DFT results

PBE+D3(BJ) run on Sn3MgO4 (space group Amm2), +1.6% biaxial strain in the (001) plane, other dimensions held finished: mean distance to the nearest neighbour = 2.126 Å, shortest distance from O to its first shell of neighbours = 2.012 Å, longest distance from O to its first shell of neighbours = 2.265 Å
rVV10 run on GaAsP₂S₆ (space group #146) finished: volume = 23 Å³ per atom
WC run on Li₃BIn (space group #221) (remark: doubtful) finished: density of states within about 0.2 eV of the Fermi level = 0.545 states/eV per atom
SevenNet-l3i5 (machine-learned potential) run on ordered SnGe₀.₅Si₁.₅N₄ (space group #6) finished: formation energy = -0.4 eV per atom
MEAM (force field) run on hcp nickel, +1.6% uniaxial deformation along [11̄00], cell otherwise fixed (remark: without LO-TO splitting) finished: highest zone-center phonon = 303 cm⁻¹
GGA-PBEsol run on monoclinic tungstia (space group #14), biaxially strained by +2% in the (001) plane, cell otherwise fixed (remark: doubtful) finished: electron effective mass = 0.36 electron masses; vs experimental value: unstrained WO3 (P21/c): electron mass 0.9 m_e (298 K, approximate value)
PW91 run on GaMn₂CrN (space group #123), P4/mmm ordered phase, 33% dissimilar pairs finished: density of states within about 0.4 eV of the Fermi level = 0.921 states/eV per atom, spin polarisation near the Fermi level = 2.81 %, largest spin moment on one atom = 1.282 μB
rev-vdW-DF2 run on Ti₂SnCGe₂ (space group #156) finished: density = 5.421 g/cm³, mean distance to the nearest neighbour = 2.327 Å, lattice constant a = 3.137 Å, lattice constant c = 13.36 Å, mean distance from the Ti site to its first shell of neighbours = 2.391 Å
PET-OMat-S (machine-learned potential) run on Mn6SnGeC2 (space group P4/mmm) finished: volume = 11 Å³ per atom
GGA-PBEsol run on Na₆Se₂O₈FCl (space group #225) finished: electron effective mass = 0.55 electron masses
PBE0@PBE run on ordered MgS₀.₅Te₀.₅ (space group #160) finished: calculated band gap = 2.9 eV
Buckingham (force field) run on fluorite titanium(IV) oxide (space group #225) finished: shear modulus (Hill average) = 121.6 GPa, Young's modulus (Hill average) = 317.1 GPa, energy relative to the C2/m structure = 39.36 meV/atom, Poisson's ratio (Hill average) = 0.304; vs experimental value: TiO2 (phase not stated): shear modulus 115 GPa, Young's modulus 280 GPa (typical, dense ceramic); TiO2 (rutile, P42/mnm): Poisson's ratio 0.27 (ceramic, fully dense)
GGA-PBEsol run on zinc-blende Sn₀.₅Si₀.₅, (111) in-plane biaxial strain of -4.5% (remark: without LO-TO splitting) finished: highest zone-center phonon = 364 cm⁻¹
PBE+D3(BJ) run on NbSn₂VSe₈ (space group #10) finished: magnetic moment = 0.1 μB per atom
GGA-PBE run on ReWMo2O12 (space group I4mm), +2.4% uniaxial strain along [001] (remark: doubtful) finished: density of states within about 0.4 eV of the Fermi level = 0.141 states/eV per atom
GGA-PBE run on 2H-CuAlO₂ finished: volume = 10 Å³ per atom; vs experimental value: volume 9.99 Å³/atom (diffraction)
SevenNet-0 (machine-learned potential) run on TiCaO₂Se (space group #25) (remark: doubtful: it relaxed to a cell whose proportions differ from the given one's by over 8%) finished: volume = 17 Å³ per atom
MACE-MPA-0 (machine-learned potential) run on ordered Hg₀.₅Zn₀.₅Te (space group #160), (112̄0) in-plane biaxial strain of +3.6% finished: energy relative to the unstrained cell = 18.69 meV/atom, mean in-plane stress, positive in tension = 2.418 GPa
PET-OMat-S (machine-learned potential) run on zinc-blende manganese mononitride finished: formation energy = -0.4 eV per atom
GGA-PBE run on NbTaHfN₃ (space group #44) finished: density of states within about 0.2 eV of the Fermi level = 0.327 states/eV per atom
SevenNet-l3i5 (machine-learned potential) run on Sn₂LaKO₆ (space group #123), (001) in-plane biaxial strain of +2% finished: energy relative to the unstrained cell = 9.612 meV/atom, mean in-plane stress, positive in tension = 5.413 GPa
TASK run on SiO2 (space group I41/amd) finished: calculated smallest direct gap = 9.335 eV; vs experimental value: SiO2 (P42/mnm): optical gap 8.75 eV (single crystal, 290 K, optical absorption threshold)
r²SCAN run on ordered AlP₀.₂₅Sb₀.₇₅ (space group #65) finished: formation energy = 0.2 eV per atom
LDA run on Sc₂LaS₄I (space group #123), uniaxial strain ε = -3% along [100] finished: energy relative to the unstrained cell = 3.735 meV/atom, uniaxial stress, positive in tension = -1.282 GPa